r2SCAN+D3(BJ)-ATM gives AsHKNa in P3m1 (constrained to the KNaPH lattice) a minimum optical phonon frequency ω$_{min}$ at the Γ point (imaginary modes negative) of 66.88 1/cm, an ε$_{∞}$ (isotropic average) of 4.630 and a long-wavelength index of refraction (isotropic average) of 2.152.
hybrid DFT (HSE06) predicts that HgMgYZn$_{2}$ in I$\bar{4}$m2 has a minimum optical phonon frequency ω$_{min}$ at the Γ point (imaginary modes negative) of 81.31 1/cm.
MACE-MPA-0 (machine-learned potential) predicts that CaF2-type NiSi$_{2}$ (+2% axial strain in the [110] direction) has a minimum optical phonon frequency ω$_{min}$ at the Γ point (imaginary modes negative) of 250.8 1/cm.
hybrid DFT (HSE06) gives Rb2ZnF6 in Fm-3m (on the lattice of Rb2HgF6) (remark: doubtful: the run may have ended in a false, metastable or unconverged electronic or spin state) a minimum optical phonon frequency ω$_{min}$ at the Γ point (imaginary modes negative) of -365.8 1/cm.
DFT (LDA) predicts that CdHgMgSe$_{4}$Zn in I$\bar{4}$ has a minimum optical phonon frequency ω$_{min}$ at the Γ point (imaginary modes negative) of 33.20 1/cm.
DFT-PBEsol predicts that ScSnSr in P4/nmm has a minimum optical phonon frequency ω$_{min}$ at the Γ point (imaginary modes negative) of 77.67 1/cm.
PET-OMAD-S (machine-learned potential) predicts that PdSi$_{2}$V$_{2}$ in Immm (constrained to the Ti$_{2}$PdSi$_{2}$ lattice) has a minimum optical phonon frequency ω$_{min}$ at the Γ point (imaginary modes negative) of 112.5 1/cm.
DFT-PBEsol gives AgAuCl$_{6}$ in R$\bar{3}$ (-1.5% equibiaxial strain in (0001)) a minimum optical phonon frequency ω$_{min}$ at the Γ point (imaginary modes negative) of 56.71 1/cm.
PET-OMat-S (machine-learned potential) predicts that L12 FePd3 in Pm-3m has a minimum optical phonon frequency ω$_{min}$ at the Γ point (imaginary modes negative) of 128.9 1/cm.
DFT-PBEsol predicts that AgGaMg$_{2}$Te$_{4}$ in I$\bar{4}$2m has a minimum optical phonon frequency ω$_{min}$ at the Γ point (imaginary modes negative) of 36.45 1/cm.
rVV10 predicts that SeSn in P3m1 (remark: doubtful: it relaxed to a cell whose proportions differ from the given one's by over 8%) has a minimum optical phonon frequency ω$_{min}$ at the Γ point (imaginary modes negative) of 128.6 1/cm.
In the lab, unstrained GaN (P63mc) shows a thermal conductivity of 210 W/(m K) (300 K). DFT-PBEsol gives zinc-blende GaN (+1% equibiaxial strain in (110)) a minimum optical phonon frequency ω$_{min}$ at the Γ point (imaginary modes negative) of 519.4 1/cm, an orientation-averaged phonon thermal conductivity at room temperature of 182.3 W m-1 K-1 and an average lattice thermal conductivity of the isotopically pure crystal at room temperature of 251.4 W m-1 K-1.
hybrid DFT (HSE06) predicts that Ni8Al3B in P422 has a minimum optical phonon frequency ω$_{min}$ at the Γ point (imaginary modes negative) of 73.95 1/cm.
DFT-PBEsol gives AgBiF$_{6}$Li$_{2}$ in R3 a minimum optical phonon frequency ω$_{min}$ at the Γ point (imaginary modes negative) of 68.27 1/cm, an ε$_{∞}$ (isotropic average) of 3.093, a long-wavelength index of refraction (isotropic average) of 1.759 and a linear birefringence (e-ray index minus o-ray index) of -0.032.
DFT (r2SCAN) predicts that Sn2Zn2Se3Te in C2 (remark: doubtful: it relaxed to a cell whose proportions differ from the given one's by over 8%) has a minimum optical phonon frequency ω$_{min}$ at the Γ point (imaginary modes negative) of 46.04 1/cm, an ε$_{∞}$ (isotropic average) of 10.70 and a long-wavelength index of refraction (isotropic average) of 3.270.
DFT-PBEsol gives In$_{4}$Sr in I4/mmm (constrained to the KIn$_{4}$ lattice) a minimum optical phonon frequency ω$_{min}$ at the Γ point (imaginary modes negative) of 15.26 1/cm.
DFT (r2SCAN) predicts that AlMg$_{4}$NbO$_{8}$ in F$\bar{4}$3m has a minimum optical phonon frequency ω$_{min}$ at the Γ point (imaginary modes negative) of 172.8 1/cm, an orientation-averaged phonon thermal conductivity at room temperature of 15.09 W m-1 K-1 and an average lattice thermal conductivity of the isotopically pure crystal at room temperature of 15.30 W m-1 K-1.
DFT-PBEsol gives half-Heusler YNiBi in F-43m (at 8 GPa) a minimum optical phonon frequency ω$_{min}$ at the Γ point (imaginary modes negative) of 173.6 1/cm, an orientation-averaged phonon thermal conductivity at room temperature of 13.76 W m-1 K-1 and an average lattice thermal conductivity of the isotopically pure crystal at room temperature of 13.92 W m-1 K-1.
DFT-PBEsol gives GaAl2B2N5 in R3m a minimum optical phonon frequency ω$_{min}$ at the Γ point (imaginary modes negative) of 113.0 1/cm, an ε$_{∞}$ (isotropic average) of 5.057, a long-wavelength index of refraction (isotropic average) of 2.249 and a linear birefringence (e-ray index minus o-ray index) of -0.017.
DFT-PBEsol predicts that BaS3 in Aea2 (+1.2% uniaxial strain along [010]) has a minimum optical phonon frequency ω$_{min}$ at the Γ point (imaginary modes negative) of 47.07 1/cm.
MACE-MPA-0 (machine-learned potential) predicts that CrMoNi$_{8}$ in P4/m has a minimum optical phonon frequency ω$_{min}$ at the Γ point (imaginary modes negative) of 141.6 1/cm.
DFT-PBEsol predicts that BaInGeH in P3m1 (on the lattice of SrInGeH) has a minimum optical phonon frequency ω$_{min}$ at the Γ point (imaginary modes negative) of 106.7 1/cm.
HSE06+D3 predicts that AsClTe in P6$_{3}$mc has a minimum optical phonon frequency ω$_{min}$ at the Γ point (imaginary modes negative) of 19.92 1/cm.
PBEsol+SOC predicts that H$_{6}$OsTh in R$\bar{3}$m has a minimum optical phonon frequency ω$_{min}$ at the Γ point (imaginary modes negative) of 71.55 1/cm.
DFT (r2SCAN) predicts that CoInSc$_{2}$ in P4/mmm has a minimum optical phonon frequency ω$_{min}$ at the Γ point (imaginary modes negative) of 121.4 1/cm.
DFT (r2SCAN) gives Cd$_{3}$STe$_{3}$Zn in P3m1 a minimum optical phonon frequency ω$_{min}$ at the Γ point (imaginary modes negative) of 25.06 1/cm.
PET-OMAD-S (machine-learned potential) predicts that A15 IrV$_{3}$ in Pm$\bar{3}$n has a minimum optical phonon frequency ω$_{min}$ at the Γ point (imaginary modes negative) of 130.7 1/cm.
MACE-MPA-0 (machine-learned potential) predicts that B20 MnSi has a minimum optical phonon frequency ω$_{min}$ at the Γ point (imaginary modes negative) of 172.9 1/cm.
DFT (LDA) predicts that BaPb$_{3}$Se$_{4}$ in Cmmm has a minimum optical phonon frequency ω$_{min}$ at the Γ point (imaginary modes negative) of 25.72 1/cm.
DFT (r2SCAN) predicts that AsIn$_{2}$Sb in Pmm2 has a minimum optical phonon frequency ω$_{min}$ at the Γ point (imaginary modes negative) of 35.27 1/cm, an orientation-averaged phonon thermal conductivity at room temperature of 10.15 W m-1 K-1 and an average lattice thermal conductivity of the isotopically pure crystal at room temperature of 10.18 W m-1 K-1.
PET-OMat-S (machine-learned potential) predicts that Ba$_{2}$Zn$_{3}$ in P$\bar{3}$m1 has a minimum optical phonon frequency ω$_{min}$ at the Γ point (imaginary modes negative) of 29.94 1/cm.
DFT (r2SCAN) predicts that Cu2MgSiSe2Te2 in C2 has a minimum optical phonon frequency ω$_{min}$ at the Γ point (imaginary modes negative) of 56.12 1/cm.